Calculated properties

Zr$_{4}$Ca$_{4}$S$_{11}$O (P1, No. 1); HSE06@PBE; calculated electronic band gap 2.47 eV
ordered AlP$_{0.6}$As$_{0.4}$ (R3m, No. 160), (11-20) face, film 7.9 angstroms in thickness; HSE; calculated electronic band gap 1.99 eV
wurtzite cadmium oxide, (11-20) face, film 7.3 angstroms in thickness; HSEsol; calculated electronic band gap 1.84 eV; vs measured: bulk CdO (rock-salt, Fm-3m): band gap 0.8 eV (298 K, indirect)
Ga$_{3}$AlIn$_{4}$N$_{8}$ (Pm, No. 6); HSE06@PBE; calculated electronic band gap 1.43 eV
TiWO5 (Pmn21); GGA-PBE; calculated electronic band gap 1.23 eV
GaIn$_{2}$AsP$_{2}$ (Cc, No. 9); HSEsol; calculated electronic band gap 1.23 eV
AlGa$_{2}$P$_{3}$ (P3m1, No. 156), (11-20) face, film 7.7 angstroms in thickness; HSE06@PBE; calculated electronic band gap 1.93 eV
w-boron nitride (P6$_{3}$mc, No. 186); HSE06@PBE; calculated electronic band gap 6.62 eV; vs measured: BN (hexagonal, P63/mmc): band gap 6.4 eV (approximate)
thortveitite (scandium disilicate) (C2/m, No. 12), (110) face, film 10.2 angstroms in thickness; GGA-PBEsol; calculated electronic band gap 4.23 eV
rock-salt potassium bromide; DFT-LDA; calculated electronic band gap 4.09 eV; vs measured: band gap 7.4 eV
BeCo$_{2}$Ti (Fm-3m, No. 225), (110) face, film 7.9 angstroms in thickness; GGA-PBEsol; calculated electronic band gap 0.00 eV
WMoSi4 (Cmme), (110) surface, 5.9 Å film; WC; calculated electronic band gap 0.00 eV